Compound, Symmetry, System, Method, Remark, Result, expt.
Al3Ga3P2N4, Cm, "substitutional C impurity at the P site (next to 3 Al and 1 Ga), 1 in 6", GGA-PBEsol, "doubtful: the moment doesn't fit the electron count, so bands are partly filled on this k-mesh", calculated largest energy gap near the Fermi level 2.099 eV; calculated highest occupied to lowest unoccupied eigenvalue gap 0.000 eV, -
nickel monoxide, R-3m, "neutral Ni vacancy defect, 28-atom cell", GGA-PBE, doubtful, calculated largest energy gap near the Fermi level 0.339 eV; calculated highest occupied to lowest unoccupied eigenvalue gap 0.000 eV, "undoped NiO (R-3m): band gap 4.0 eV (powder, O K-edge x-ray emission and absorption)"
Al2GaSb3, P3m1, "substitutional P impurity at the Sb site (next to 1 Al and 3 Ga), 1 in 12", B3LYP, -, calculated largest energy gap near the Fermi level 1.279 eV; calculated highest occupied to lowest unoccupied eigenvalue gap 1.279 eV, -
tetragonal LaOCl, P4/nmm, -, HSE, -, calculated largest energy gap near the Fermi level 5.702 eV; calculated highest occupied to lowest unoccupied eigenvalue gap 5.702 eV, -
ordered Ge1.5Si1.5N4, Pm, "substitutional Al impurity at the Ge site (site 2 of 3), 1 in 6", WC, "doubtful: the moment doesn't fit the electron count, so bands are partly filled on this k-mesh", calculated largest energy gap near the Fermi level 3.302 eV; calculated highest occupied to lowest unoccupied eigenvalue gap 0.000 eV, -
ZrSi3O8, P3, -, PBE+rVV10L, -, calculated largest energy gap near the Fermi level 4.942 eV; calculated highest occupied to lowest unoccupied eigenvalue gap 4.942 eV, -
M'-yttrium orthotantalate, -, -, HSE06@PBE, -, calculated largest energy gap near the Fermi level 5.939 eV; calculated highest occupied to lowest unoccupied eigenvalue gap 5.939 eV, "optical gap 5.1 eV (at an unstated temperature, from absorption and luminescence, on a powder)"
h-ScN, P63/mmc, -, HSEsol, -, calculated largest energy gap near the Fermi level 1.396 eV; calculated highest occupied to lowest unoccupied eigenvalue gap 1.396 eV, "ScN (rock salt, Fm-3m): band gap 1.2 eV (ARPES)"
GaAl7P8, Pm, "S substituting for P (site 4 of 6), 1 in 16", DFT-LDA, -, calculated largest energy gap near the Fermi level 1.665 eV; calculated highest occupied to lowest unoccupied eigenvalue gap 0.000 eV, -
ordered In0.5Ga1.5O3, Cm, -, GGA-PBEsol, -, calculated largest energy gap near the Fermi level 1.649 eV; calculated highest occupied to lowest unoccupied eigenvalue gap 1.649 eV, In0.5Ga1.5O3 (alloy): band gap 4.55 eV (film)
InGaAl2O6, R3, -, HSE06@PBE, -, calculated largest energy gap near the Fermi level 4.970 eV; calculated highest occupied to lowest unoccupied eigenvalue gap 4.970 eV, -
MgCd2Se3, P3m1, "P substituting for Se (next to 4 Cd), 1 in 12", r²SCAN, "doubtful: the moment doesn't fit the electron count, so bands are partly filled on this k-mesh", calculated largest energy gap near the Fermi level 1.225 eV; calculated highest occupied to lowest unoccupied eigenvalue gap 0.000 eV, -
Al2InScO6, R3, "substitutional Sn impurity at the Al site (site 1 of 2), 1 in 8", HSE03, -, calculated largest energy gap near the Fermi level 4.130 eV; calculated highest occupied to lowest unoccupied eigenvalue gap 0.000 eV, -
Mg3ICl5, P31m, "neutral Cl interstitial, 27-atom cell", HSE, -, calculated largest energy gap near the Fermi level 3.792 eV; calculated highest occupied to lowest unoccupied eigenvalue gap 1.906 eV; total magnetization of the cell 1 μB; highest spin magnetic moment among all atomic sites 0.441 μB, -
wurtzite MgTe, P63mc, -, WC, -, calculated largest energy gap near the Fermi level 2.576 eV; calculated highest occupied to lowest unoccupied eigenvalue gap 2.576 eV, "band gap 3.49 eV (β, wurtzite, direct)"
silicon dioxide, P1, "neutral O vacancy defect (site 7 of 8), 24-atom cell", HSE06@PBE, -, calculated largest energy gap near the Fermi level 6.404 eV; calculated highest occupied to lowest unoccupied eigenvalue gap 6.404 eV, undoped SiO2 (phase not stated): band gap 9.0 eV (indirect)
antimony(III) selenide, -, "substitutional I impurity at the Se site (site 1 of 3) in a sheet, 16.7% I", WC, -, calculated largest energy gap near the Fermi level 0.421 eV; calculated highest occupied to lowest unoccupied eigenvalue gap 0.000 eV, -
alpha-BiBO, -, "substitutional Sn impurity at the B site (3-fold site), 1 in 12", PBE0, doubtful, calculated largest energy gap near the Fermi level 2.652 eV, undoped BiB3O6 (C2): band gap 4.55 eV (single crystal)
GeSi2N4, Pm, "substitutional O impurity at the N site (site 6 of 8), 1 in 16", GGA-PBE, -, calculated largest energy gap near the Fermi level 2.941 eV; calculated highest occupied to lowest unoccupied eigenvalue gap 0.000 eV, -
AlGaIn2O6, P-6m2, "neutral Ga-on-In antisite, 30-atom cell", HSE06@PBE, -, calculated largest energy gap near the Fermi level 3.671 eV; calculated highest occupied to lowest unoccupied eigenvalue gap 3.671 eV, -
CuRbO, I4/mmm, -, mBJ, -, calculated largest energy gap near the Fermi level 2.021 eV; calculated highest occupied to lowest unoccupied eigenvalue gap 2.021 eV, -
Al4RuOs, C2/m, "neutral Al vacancy defect (next to 9 Al, 3 Os and 2 Ru), 36-atom cell", LAK, -, calculated largest energy gap near the Fermi level 0.406 eV; calculated highest occupied to lowest unoccupied eigenvalue gap 0.000 eV, -
ordered WSe1.5Te0.5, P3m1, "neutral W-on-Te antisite, 24-atom cell", HSE03, -, calculated largest energy gap near the Fermi level 0.393 eV; calculated highest occupied to lowest unoccupied eigenvalue gap 0.124 eV, -
ordered In0.5Al1.5O3, R3, "neutral O vacancy defect (4-fold site), 40-atom cell", GGA-PBEsol, -, calculated largest energy gap near the Fermi level 2.648 eV; calculated highest occupied to lowest unoccupied eigenvalue gap 2.648 eV, -